crystal, space group, system, functional, volume per atom [Å³/atom], observed
orthorhombic Ba₂YO₂(AsO₄), Amm2, -, HSE06, 15, -
trigonal Pt₃Te₂Se₄, P3m1, -, optB86b-vdW, 22, -
orthorhombic Cs₃(NO₂)₂(N₃), Imm2, -, HSE06, 26, -
Li2GaBO4, I-4, -, r²SCAN, 9, -
SiBrF3, Aem2, -, rev-vdW-DF2, 22, -
trigonal FeAu₃Zn₂, P-3m1, -, PBE, 16, -
RbK2TbV2O8, P-3m1, -, r2SCAN+rVV10, 16, volume = 17.04 Å³/atom (diffraction)
Li5Ga2, C2/m, -, r²SCAN, 16, -
GdBiFe2O6, Pmn21, -, r²SCAN, 12, -
Rb3AlP2, Ibam, -, r²SCAN, 32, -
LiBaTaSe4, I222, -, r2SCANh, 30, -
cubic MgAg₂In, Fm-3m, -, r²SCAN, 19, -
hexagonal LaAuSn, P6₃mc, -, PBEsol, 25, -
trigonal K₂PtAs₂Se₆, P-3, -, r2SCAN+rVV10, 27, -
tetragonal BeWO₄, I4₁/a, no spin, r²SCAN, 8, -
tetragonal KIr₂P₂, I4/mmm, -, r²SCAN, 20, -
Li2BeSiO4, I-42m, -, r²SCAN, 9, Li2BeSiO4 (Pc): volume = 8.88 Å³/atom (diffraction)
Eu2BrClF2, P4/nmm, -, r²SCAN, 21, -
trigonal Ba₃TaVO₈, P-3, -, r²SCAN, 16, -
triclinic NiMn₂O₅, P-1, -, PBE, 10, -
rhombohedral Li₅MgPbBi, R3m, -, HSE06, 19, -
rhombohedral BaMgSe₂, R-3m, -, r2SCANh, 28, -
Cs3AgCoO4, C2/m, -, r²SCAN, 26, -
cubic TcMnGa₂, Fm-3m, -, r²SCAN, 14, -
LiNiF3, R3c, -, r2SCAN+U, 10, -
rhombohedral Ta₅W₄Sn, R-3m, -, r²SCAN, 17, -
rhombohedral ZrIBr, R3m, -, r2SCAN+rVV10, 28, -
tetragonal NaBaPb₆, P4/mmm, -, r2SCAN+rVV10, 31, -
monoclinic EuTiTaO₆, Cm, -, r²SCAN, 13, -
trigonal Na₂UF₆, P-3, -, r2SCAN+U, 13, Na2UF6 (P3): volume = 13.01 Å³/atom (diffraction)
tetragonal PbLa₂S₄, I-42d, -, r2SCAN+rVV10, 24, -
hexagonal TiFe₆Ge₆, P6/mmm, -, r²SCAN, 14, volume = 13.37 Å³/atom (diffraction)